Computed values

When tetragonal perovskite RbTaO3 (P4mm) is calculated with DFT-r2SCAN, the calculated lowest direct bandgap is 3.27 eV.
We ran r2SCAN+rVV10 on AgBiSeCl2 (Cmcm, orthorhombic) and found that its calculated lowest direct bandgap is 1.34 eV.
We ran DFT-HSE06 on barium strontium oxide (BaSr5O6) (P4/mmm, tetragonal) and found that its calculated lowest direct bandgap is 3.68 eV.
When Zr3GeO8 (I-42m, tetragonal) is calculated with DFT-r2SCAN, the calculated lowest direct bandgap is 4.77 eV.
When calcium lutetium hafnium oxide (CaLu2HfO6) (P-1, triclinic) is calculated with DFT-HSE06, the calculated lowest direct bandgap is 4.61 eV.
We ran DFT-HSE06 on SrMgGe2O6 (C2/c) and found that its calculated lowest direct bandgap is 5.25 eV, its ρ is 4.66 g/cm³ and its decomposition energy (negative if stable) is -14 meV per atom.
We ran DFT-HSE06 on HoScO2Br2 (P2/c, monoclinic) (remark: 4f levels left out) and found that its calculated lowest direct bandgap is 4.56 eV.
When K2S2O7 (C2, monoclinic) is calculated with DFT-HSE06, the calculated lowest direct bandgap is 7.22 eV.
When barium bismuth fluoride (BaBi2F8) (I222, orthorhombic) is calculated with DFT-PBE, the calculated lowest direct bandgap is 4.55 eV.
When sodium niobium sulfide (NaNbS2) (P63/mmc, hexagonal) is calculated with DFT-HSE06, the calculated lowest direct bandgap is 1.72 eV.
We ran DFT-HSE06 on tin bromide (SnBr2) (Pmn21, orthorhombic) and found that its calculated lowest direct bandgap is 3.01 eV. Experimentally, SnBr2 (Pnma) has a band gap of 3.4 eV (powder, 300 K, diffuse reflectance).
We ran DFT-HSE06 on LaSnBr5 (Amm2) and found that its calculated lowest direct bandgap is 3.33 eV.
We ran r2SCAN+D4 on TeClF5 (P1, triclinic) and found that its calculated lowest direct bandgap is 3.90 eV.
We ran DFT-r2SCAN on copper magnesium manganese oxide (CuMgMn3O8) (C2/m, monoclinic) and found that its calculated lowest direct bandgap is 0.37 eV.
We ran DFT-HSE06 on rubidium platinum hydride (Rb2PtH4) (P42/mnm, tetragonal) and found that its calculated lowest direct bandgap is 4.45 eV.
We ran DFT-HSE06 on K2NiF4-type K2FeF4 and found that its calculated lowest direct bandgap is 3.58 eV.
We ran DFT-HSE06 on silver mercury oxide (Ag2HgO2) (C2/m, monoclinic) and found that its calculated lowest direct bandgap is 1.52 eV.
When chromium uranium oxide (CrUO6) (C2, monoclinic) is calculated with r2SCAN+U, the calculated lowest direct bandgap is 2.39 eV.
We ran r2SCAN+U on lithium manganese oxide (Li2MnO3) (P31m, trigonal) and found that its calculated lowest direct bandgap is 2.67 eV. In experiments on Li2MnO3 (C2/m), the band gap is 2.17 eV (powder, diffuse reflectance).
We ran DFT-HSE06 on strontium mercury hafnium oxide (SrHgHf2O6) (R32, rhombohedral) and found that its calculated lowest direct bandgap is 3.20 eV.
When lithium titanium oxide (Li2TiO3) (C2/m, monoclinic) is calculated with DFT-HSE06, the calculated lowest direct bandgap is 4.78 eV.
We ran DFT-HSE06 on Sr2Ge3O8 (P-1) and found that its calculated lowest direct bandgap is 5.20 eV, its ρ is 5.14 g/cm³ and its decomposition energy (negative if stable) is 33 meV per atom.
We ran DFT-HSE06 on perovskite CsCaF3 and found that its calculated lowest direct bandgap is 9.12 eV, its ρ is 4.06 g/cm³ and its decomposition energy (negative if stable) is -10 meV per atom.
We ran DFT-HSE06 on Bi2RhS4Br (C2/m, monoclinic) and found that its calculated lowest direct bandgap is 1.79 eV.